[HSE06-D3(BJ)//r²SCAN+rVV10] unmodified α-Al₂O₃(0001) surface, reaction AlCl3(PMe3)* + PMe3(g) → AlCl3(PMe3)2* at a top Al atom (originally bonded to 3 O), 1.37 nm² cell (remark: not checked against measurements; a state may be metastable): ligand uptake energy (negative = exothermic) = -0.43 eV
[r²SCAN+rVV10] a-Si₃N₄ slab terminated by NH₂ (4.3 nm⁻²) and NH (4.3 nm⁻²), reaction N-H* + Hf(MeCp)2Me(OMe) → N-Hf(MeCp)2(OMe)* + CH4 (Hf(MeCp)2Me(OMe) = methoxo(methyl)bis(methylcyclopentadienyl)hafnium) at a full inhibitor layer of acetic acid (bound by AcOH + NH2* → C2H3O2* + NH3; 4.3 per nm²), less one molecule per cell,, 1.16 nm² cell (remark: not checked against measurements; a spectator ligand has slipped on or left its metal; its edge-sharing tetrahedra may be unusually reactive; one patch of a glass that a learned potential made; the slab has a lower form): transition-state level, with the zero of energy at the separated reactants = 1.04 eV, ΔE‡ (from the adsorbed state) = 2.11 eV, inhibitor-induced shift in transition-state energy (inhibited minus uninhibited surface, each at its best site) = 1.02 eV, reaction energy with the products still adsorbed, referenced to the separated reactants = -1.00 eV, reaction energy from the separated reactants to the separated products = -1.00 eV
[r2SCAN] MgZn7Se8 [F-43m], La on Mg's site, an ordered alloy: lanthanum Bader net charge at a total defect charge of +1 = 1.82 e
[r2SCAN] V_O defect in the interface region of a-Al₂O₃ on a-In₃GaZn₂O₈, 1.3 Å into the amorphous Al2O3 from interface 1, total charge +1, reaction: H in the O vacancy → the vacancy + H on a nearby anion (remark: one path at one site in one model; an end point may not be fully relaxed; the reactants have a lower arrangement; not checked against measurements): E_a,fwd = 1.39 eV, ΔE_rxn = 0.29 eV
[r2SCAN] cubic Al [Fm3̄m, no. 225], in uniaxial strain normal to (100), lateral lattice held (remark: past the first instability in r2SCAN): ρv² of the slowest elastic wave at 24% elongation = -1.0 GPa
[B2GP-PLYP-D3(BJ)//ωB97X-D3(BJ)] gaseous AgCl(NH3), name: amminechlorosilver (remark: not checked against measurements): vertical IE = 9.17 eV, adiabatic ionization energy = 9.14 eV, electron affinity (vertical) = 0.41 eV, EA_ad (anion is a loosely bound fragment complex) = 0.47 eV, vertical detachment energy of the anion (weakly bound fragments) = 1.84 eV
[HSE06 on r²SCAN+rVV10 geometries] tetragonal (P42/nmc) HfO2 with Gd on 12.5% of the cation sites and compensating vacancies on 3.12% of the O sites, clamped to the polar phase's (001) plane at -2% biaxial strain, in its own lowest orientation, one quasi-random Hf28Gd4O62 cell (remark: not checked against measurements; the tetragonal cell is distorted, and is tetragonal only on average; 4f levels left out): calculated VBM–CBM gap (counting any defect levels) = 5.95 eV
[PBE0-D3(BJ)] gaseous BiCl2(NiPr2): shortest Bi-Cl distance, centre to ligand = 2.443 Å, longest Bi–Cl coordination distance at the Bi center = 2.468 Å, Bi-N bond length (central atom to ligand) = 2.087 Å, partial charge on the central Bi from IAO population analysis = 1.11 e, Q_Bader of the central Bi = 1.53 e
[RPA@PBEsol//r²SCAN+rVV10] hydroxylated bixbyite Y2O3(111), with 3.1 bridging OH per nm², after replacing 0.5 OH per nm² by Cl, reaction OH(surface) + HCl(g) → Cl(surface) + H2O(g), 1.94 nm² cell (remark: not checked against measurements): mean energy change of the reaction on going from zero to this coverage = -1.06 eV
[B2GP-PLYP-D3(BJ)//ωB97X-D3(BJ)] electron-induced loss of a singly charged fluorine cation from gas-phase C₅F₁₂ leaving neutral CF₃CF₂CFCF₂CF₃ and 2 free electrons, parent molecule: perfluoropentane (remark: this method's mean absolute error is over its lab check's limit): thermodynamic energy threshold E_thr at 0 K = 22.08 eV
[RPBE on rescaled r²SCAN geometries] cubic Nb [Im3̄m, no. 229], neutral V_{Nb} defect (remark: not checked against measurements): defect formation energy = 2.66 eV; vs measured: Nb (Im-3m): vacancy formation energy = 2.65 eV (by positron annihilation)
[scalar-relativistic LDA] two-atom system of uncharged Al and I in free space, lowest electronic state found, relative to the separate atoms (remark: not checked against measurements): two-body interaction energy at 1.2 Å separation = 55.40 eV, two-body interaction energy at 1.3 Å separation = 37.97 eV, two-body interaction energy at 1.4 Å separation = 25.45 eV, two-body interaction energy at 1.5 Å separation = 16.34 eV, two-body interaction energy at 1.6 Å separation = 9.750 eV, two-body interaction energy at 1.8 Å separation = 1.726 eV
[r²SCAN ΔSCF on r²SCAN+rVV10 geometries] clean Mo(110), O atom (bonded to C, and to 3 Mo of the surface) of intact adsorbed acetic acid, coverage 0.89 per nm² (remark: not checked against measurements): chemical shift of the oxygen 1s binding energy relative to oxygen bonded to carbon in AcOH vapour, corrected by adding the work function of the adsorbate-free surface = -1.78 eV, initial-state part of BE(O 1s) + Φ(adsorbate-free surface) − BE(1s of C-bonded O in AcOH gas) = 2.48 eV, O 1s core-level shift minus its initial-state part, both relative to O bonded to C in gas-phase AcOH and with the adsorbate-free surface work function added = -4.26 eV
[DD-r²SCAN] monoclinic HfO₂, Li_{Hf} defect, net spin 1 μB at charge -2 and 0 μB at charge -3 (remark: one charge is never the lowest (negative U); from an extrapolated curve; such barriers missed their lab check, and real ones can be far lower): Marcus barrier for electron capture in charge state -2 = 1.68 eV
[ωB97M-V//ωB97X-D3(BJ)] gas-phase DEA reaction SiBrI₂ + e⁻ → SiI₂⁻ + Br (remark: not checked against measurements): thermodynamic energy threshold E_thr at 0 K = 0.41 eV
[PBEsol on HSE06 geometries] monoclinic HfO2(001) on amorphous SiO2, interstitial H (charge -1; 0.8 Å into the amorphous SiO2 from the interface; nearest its centre are H at 0.0 Å, Si at 1.5 Å and O at 2.2 Å) in a stack (remark: atoms' shifts narrowly missed their lab check; one small model of the interface): defect-induced initial-state O 1s binding-energy shift averaged over 2 atoms 2.8 Å from the defect center = -0.32 eV, O 1s ΔBE due to the defect (initial state, single atom, r = 3.1 Å from the defect centre) = -0.31 eV, O 1s ΔBE due to the defect (initial state, single atom, r = 3.2 Å from the defect centre) = -0.32 eV, defect-induced initial-state Si 2p binding-energy shift averaged over 2 atoms 3.2 Å from the defect center = -0.34 eV, defect-induced O 1s BE shift without final-state effects (one atom 3.3 Å from the defect center, lower signed value of the 2 site types there) = -0.91 eV, defect-induced initial-state O 1s binding-energy shift for one atom 3.3 Å from the defect center (higher-valued of 2 site types at that distance) = -0.48 eV
[ωB97M-V//ωB97X-D3(BJ)] the gas-phase dissociation TeCl(SH)⁻ → TeCl + SH⁻ (remark: not checked against measurements): fragmentation energy at 0 K = 1.91 eV
[ωB97M-V//ωB97X-D3(BJ)] gaseous Hf(OH)⁻, triplet, anion of: hydroxohafnium (remark: the singlet is spin-contaminated, so the true gap is probably about twice this; an electronic state is unsure; more diffuse functions might bind the anion more; the ion is at best metastable): relative electronic energy of the singlet (triplet = 0) = 0.14 eV
[CCSD(T)//ωB97X-D3(BJ)] gas-phase ligand-exchange reaction RuCl₂(CO)₃ + Si₂H₆ → RuHCl(CO)₃ + SiH₃SiH₂Cl (remark: not checked against measurements): enthalpy of reaction at 298 K = -76.4 kJ mol⁻¹
[scalar-relativistic r²SCAN] two-atom system of uncharged Mg and V in free space, lowest electronic state found: relative energy E_rel of the second-lowest vs. the lowest electronic configuration found at 1.1 Å = 0.19 eV, relative energy E_rel of the second-lowest vs. the lowest electronic configuration found at 1.2 Å = 0.31 eV, relative energy E_rel of the second-lowest vs. the lowest electronic configuration found at 1.3 Å = 0.31 eV, relative energy E_rel of the second-lowest vs. the lowest electronic configuration found at 1.4 Å = 0.53 eV, relative energy E_rel of the second-lowest vs. the lowest electronic configuration found at 1.5 Å = 0.77 eV, relative energy E_rel of the second-lowest vs. the lowest electronic configuration found at 1.6 Å = 0.78 eV
[HSE06 on r²SCAN geometries] non-crystalline In–Ga–Zn oxide with [In]:[Ga]:[Zn] = 1:3:2, O atom (bonded to 1 Ga and 3 Zn; 3.97 Å from the defect) at an O vacancy (charge 0; the missing O was bonded to 2 Ga and 1 Zn; nearest metals Ga at 1.5 Å, Ga at 1.8 Å, Zn at 2.7 Å, Ga at 3.4 Å and Zn at 3.5 Å) (remark: such values missed their lab check; a learned potential made the glass; the sign means little, as η is near 1): NQCC C_Q for ¹⁷O = -2.54 MHz
[HSE06 on r²SCAN geometries] non-crystalline In–Ga–Zn oxide with [In]:[Ga]:[Zn] = 2:1:1, In atom (bonded to 5 O; 2.09 Å from the defect) at an O vacancy (charge +2; the missing O was bonded to 3 In and 1 Zn; nearest metals In at 2.1 Å, In at 2.4 Å, Zn at 2.5 Å, In at 2.8 Å and Zn at 3.1 Å) (remark: such values missed their lab check, which had only other elements; a learned potential made the glass; includes a lasting rearrangement of the glass): quadrupole coupling constant C_Q of ¹¹⁵In = -196 MHz
[RPBE//rev-vdW-DF2] scission of surface-bound B2 to 2 surface-bound B atoms on the Al/Co termination of CoAl(110) (remark: the surface itself rearranges; the saddle has no imaginary mode on a rigid slab; the top lies below the separated reactants or products): forward barrier E_a,fwd, referenced to the adsorbed reactant = -0.09 eV
[r²SCAN+rVV10 on rescaled r²SCAN geometries] Ru2Al3 [I4/mmm], F migration by the interstitial mechanism (remark: not checked against measurements; the barrier differs much at the rougher settings that chose the path): migration barrier for 3D diffusion without ZPE correction = 2.27 eV, energy barrier to diffusion in 3D with zero-point vibrational energy from r2SCAN = 2.28 eV